Compound, Space group, Case, Theory, Remark, Static ε_r, expt.
Ga₂Al₂PAs₃, P-4m2, -1% biaxial strain in the (001) plane, r²SCAN, -, 11.3, -
ZnTe, F-43m, -, PBE, doubtful, 12.0, static permittivity 10.1
2H-AlP, -, -1% biaxial strain in the (0001) plane, revPBE+D3(BJ), -, 10.1, "unstrained AlP (zincblende, F-43m): static permittivity 9.8"
cubic perovskite CsCdF₃, -, "+3% biaxial strain in the (111) plane, other dimensions held", PBE, -, 12.2, -
half-Heusler ZrCoBi, -, -1.5% uniaxial strain along [001], PBEsol, -, 28.9, -
3C-GeC, -, +1% biaxial strain in the (001) plane, PBEsol, -, 11.1, -
ScLuO₃, P3m1, -, PBEsol, -, 21.4, -
wurtzite ZnSe, P63mc, -, PBEsol, doubtful, 10.0, ZnSe (F-43m): static permittivity 9.2 (300 K)
cubic BaF₂, Fm-3m, -, PBE, -, 8.3, "static permittivity 7.35 (single crystal, 300 K, at 7.9 GHz)"
zincblende GaN, F-43m, at 4.5 GPa, PBE, -, 10.5, "GaN (zincblende, F-43m) at ambient pressure: static permittivity 9.4 (300 K)"
wurtzite ZnS, P6₃mc, "+2% biaxial strain in the (0001) plane, other dimensions held", PBE, -, 9.8, "unstrained ZnS (F-43m): static permittivity 8.9 (300 K, oscillator fit to infrared reflectivity)"
SnSi₃C₄, P-43m, "-3.6% uniaxial strain along [111], other dimensions held", r²SCAN, -, 10.8, -
Al₂PAs, R3m, +1.2% biaxial strain in the (0001) plane, PBEsol, -, 11.2, -
AlGaN2, P3m1, on the lattice of AlInN2, PBE, -, 12.8, -
Li₂TiMoO₆, R3, -, PBE, -, 33.1, -
RbKCl₂, P4/mmm, "+1.5% uniaxial strain along [100], other dimensions held", r²SCAN, -, 5.3, -